First-principles data

| Formula | Symmetry | Case | Method | Remark | Result | experimental value |
|---|---|---|---|---|---|---|
| LuNaS₂ | R3̄m, No. 166 | (0001) biaxial strain, ε = +1.5% | PBEsol | - | static relative permittivity 13.8 | - |
| Cu₂Si | Fm3̄m, No. 225 | - | RPA@r2SCAN | - | enthalpy of formation 0.16 eV atom⁻¹ | - |
| InCuPdHf | F4̄3m, No. 216 | - | LDA | - | density of states N(E) averaged over approximately E_F ± 0.2 eV 0.382 states/eV per atom; average Fermi velocity 5.163 10⁵ m/s | - |
| Cs2GeP2 | Ibam | -1.2% biaxial strain in the (100) plane | PET-MAD-S 1.6 (machine-learned potential) | - | mean atomic volume 33.9 A^3/atom | - |
| HfNb2Al | P4/mmm | - | HSE06 | - | density of states N(E) averaged over approximately E_F ± 0.2 eV 0.634 states/eV per atom; average Fermi velocity 3.549 10⁵ m/s; G_H 74.03 GPa; Young's modulus (Voigt–Reuss–Hill average) 188.0 GPa; single-crystal elastic constant C11 204.8 GPa; single-crystal elastic constant C12 121.6 GPa | - |
| Ga₃InSb₃As | Pmm2, No. 25 | uniaxial strain ε = -0.75% along [100] | HSE06 | - | theoretical E_g^dir 0.200 eV | - |
| CrB-type YGe | Cmcm, No. 63 | - | AM05 | - | density of states N(E) averaged over approximately E_F ± 0.2 eV 0.487 states/eV per atom; average Fermi velocity 4.697 10⁵ m/s | - |
| Zn₃CdTeSSe₂ | Amm2, No. 38 | - | vdW-DF3-opt1 | - | mean atomic volume 24.5 A^3/atom | - |
| Cu₂LiSi | Fm3̄m, No. 225 | pressure: 10 GPa | PBEsol | - | single-crystal elastic constant C44 133.0 GPa; VRH Poisson's ratio 0.297; aggregate compressional wave velocity V_P 6.500 km/s; aggregate shear-wave velocity V_S 3.495 km/s; Debye temperature derived from elastic moduli 527.2 K | - |
| TiW2MoS2Se6 | Pmm2 | - | vdW-DF-cx | doubtful: it includes the strain energy of another functional's geometry | ΔH_mix relative to W₃MoS₂Se₆ (Pmm2) and Ti₃MoS₂Se₆ (Pmm2) 24.57 meV/atom | - |
| K2NbSbO6 | Fm-3m | - | PBEsol | - | G_H 120.0 GPa; Young's modulus (Voigt–Reuss–Hill average) 294.3 GPa; single-crystal elastic constant C11 395.5 GPa; single-crystal elastic constant C12 70.96 GPa; single-crystal elastic constant C44 97.90 GPa | - |
| InYF₆ | Fm3̄m, No. 225 | - | r2SCAN | doubtful | hole effective mass (harmonic mean over directions) 3.970 m_e | - |
| Ga₂InNAs₂ | Imm2, No. 44 | sheared by +1.12% between the [100] and [001] axes | PBEsol | - | lowest optical phonon frequency at Γ (imaginary shown as negative) 54.27 cm-1 | - |
| CsBrF₂ | Pnnm, No. 58 | +1.5% equibiaxial strain in (010), other strain components zero | GW (G0W0@HSE06) | - | theoretical E_g^dir 8.237 eV | - |
| Cu3Au-type Ir₃Hf | - | - | MS-PBEl | - | mean atomic volume 15.0 A^3/atom | volume = 15.23 Å³/atom (diffraction) |
| Pt₆TiIn | P4/mmm, No. 123 | - | LDA | - | density of states N(E) averaged over approximately E_F ± 0.2 eV 0.514 states/eV per atom | - |
| BiMg₂Ba₄AsSb₂ | Pm, No. 6 | - | HSE06 | - | theoretical band gap 1.11 eV | - |
| AlGaZn₂ | C2/m, No. 12 | pressure: 16 GPa | HSE06 | - | lowest optical phonon frequency at Γ (imaginary shown as negative) 99.79 cm-1 | - |
| LaRh2Zn3 | P6/mmm | - | HISS | - | theoretical band gap 0.00 eV | - |
| Co₂MnVTa₂ | C2/m, No. 12 | - | r2SCAN | doubtful | unit-cell parameter a 8.262 Å; unit-cell edge length b 4.942 Å; lattice parameter c 4.766 Å; crystal density 12.09 g/cm^3; mean distance to the closest neighbouring atom 2.528 Å; conventional-cell β 124.3 degrees | - |
| ScCo2B2 | Fddd | - | r2SCAN | - | density of states N(E) averaged over approximately E_F ± 0.2 eV 0.507 states/eV per atom | - |
| rhombohedral AlLaO₃ | R3̄c, No. 167 | - | DD-PBE0 | - | theoretical E_g^dir 5.779 eV | band gap = 5.6 eV (single crystal, optical measurement) |
| Ti2PtIrCu2Al2 | P-4m2 | - | WC | doubtful: it includes the strain energy of another functional's geometry | enthalpy of formation -0.69 eV atom⁻¹ | - |
| Ga₂ZnAg₂ | P3̄m1, No. 164 | - | HSE06 | - | enthalpy of formation 0.02 eV atom⁻¹ | - |